First-principles data

CuAuBr4 [P42/m]; r²SCAN+rVV10; calculated bandgap: 0.48 eV
rhombohedral BiSbTe3 [R3m]; hybrid DFT (HSE06); calculated bandgap: 0.65 eV
trigonal TlYTe2 [P-3m1]; r²SCAN+rVV10; calculated bandgap: 0.21 eV
BaSn(BO3)2 [P63/m]; DFT (r2SCAN); calculated bandgap: 4.34 eV
orthorhombic Cs3SrCa2Bi3 [Pmmn]; hybrid DFT (HSE06); calculated bandgap: 1.57 eV
rhombohedral LiPbBr3 [R3c]; hybrid DFT (HSE06); calculated bandgap: 4.30 eV
rhombohedral Ga2(BO3)F3 [R32]; r²SCAN0; calculated bandgap: 7.95 eV
tetragonal Cs2Tc3FeAs4 [P4/nmm]; DFT (r2SCAN); calculated bandgap: 0.00 eV
tetragonal KLaW2O8 (potassium lanthanum double tungstate) [I-4]; hybrid DFT (HSE06); calculated bandgap: 5.69 eV
triclinic K2SbCl6 [P-1]; hybrid DFT (HSE06); calculated bandgap: 0.73 eV
Lu3SeSF5 [P63mc]; G0W0 with spin-orbit coupling; calculated bandgap: 3.96 eV
rhombohedral BaLa2O4 [R-3m]; hybrid DFT (HSE06); calculated bandgap: 4.41 eV
monoclinic Mg2Sn2SbP3 [C2]; r²SCANh; calculated bandgap: 1.69 eV
MnTcBr2Cl4 [C2]; r²SCAN+U; calculated bandgap: 1.60 eV
tetragonal Cs2RbAuF6 [I4/mmm]; r²SCAN+rVV10; calculated bandgap: 1.48 eV
rhombohedral SiI3 (disilicon hexaiodide) [R-3]; hybrid DFT (HSE06); calculated bandgap: 3.77 eV
orthorhombic K2Ag2GeS4 [I222]; hybrid DFT (HSE06); calculated bandgap: 2.36 eV
orthorhombic Sb2SeS2 [Pnma]; hybrid DFT (HSE06); calculated bandgap: 1.78 eV; vs expt.: Sb2SeS2 (alloy, Pnma): band gap 1.42 eV (film, optical transmission)
monoclinic Na2Ta3Cl9 [C2/m]; DD-r²SCANH with spin-orbit coupling; calculated bandgap: 2.38 eV
MoCrB4 [P63mc]; DFT (r2SCAN); calculated bandgap: 0.00 eV
δ1-lithium zinc orthophosphate; DD-r²SCANH with spin-orbit coupling; calculated bandgap: 8.70 eV
tetragonal Gd3Pt4Se [P4/mmm]; DFT (r2SCAN); calculated bandgap: 0.00 eV
tetragonal Cs4Pb5 [I4], start: r²SCAN; GW (G₀W₀@r²SCAN); calculated bandgap: 1.41 eV
triclinic PNH3Br3 [P-1]; r²SCAN+D4; calculated bandgap: 2.35 eV